Calculated properties

| compound | space group | system | theory | remark | result | lab value |
|---|---|---|---|---|---|---|
| LaCuGa | No. 44 | - | PET-OMat-S (machine-learned potential) | - | formation energy -0.48 eV per atom | - |
| Ga7As6N | No. 119 | - | r2SCAN | - | formation energy -0.35 eV per atom | - |
| HfRhPtAu | No. 47 | - | PBEsol | without LO-TO splitting | highest zone-center phonon frequency 196 cm⁻¹ | - |
| WSi3C4 | No. 38 | (001) biaxial strain, ε∥ = -4.5%, ε⊥ = 0 | MGGAC | - | density of states within about 0.2 eV of the Fermi level 0.198 states/eV per atom | - |
| zinc blende BAs | - | pressure: 3 GPa | PBEsol | - | mean electronic relative permittivity 9.789; long-wavelength refractive index (mean over directions) 3.129; birefringence (extraordinary less ordinary index) 0.000 | BAs (F-43m) at ambient pressure: refractive index 3.29 (at 657 nm, Fabry-Perot interference) |
| γ′-Pt3Al | - | (110) biaxial strain, ε = -0.8% | PBEsol | - | lowest optical phonon at the zone centre (negative if imaginary) 101.2 cm⁻¹ | - |
| Zr2Co2FeNi | No. 12 | - | r2SCAN | - | formation energy -0.27 eV per atom | - |
| ScTi2N3 | No. 71 | - | PBEsol | - | resistivity at 300 K 15.7 μΩ cm | - |
| B3 ZnO | - | - | PBEsol | - | calculated smallest direct gap 0.617 eV | band gap 3.27 eV (zinc blende) |
| RbAgBr2 | No. 166 | lattice fixed to that of RbKBr2 | PBEsol | without LO-TO splitting | highest zone-center phonon frequency 84 cm⁻¹ | - |
| InAl5P3Sb3 | P3m1 | - | PBEsol | - | shear modulus (Hill average) 30.17 GPa; Young's modulus (Hill average) 77.67 GPa; elastic constant C11 102.2 GPa; elastic constant C12 40.06 GPa; elastic constant C13 34.75 GPa; elastic constant C33 124.9 GPa | - |
| Ba2ScSbO6 | Fm-3m | - | r2SCAN+D3(BJ) | - | calculated band gap 4.28 eV | band gap 4.2 eV (powder, diffuse reflectance) |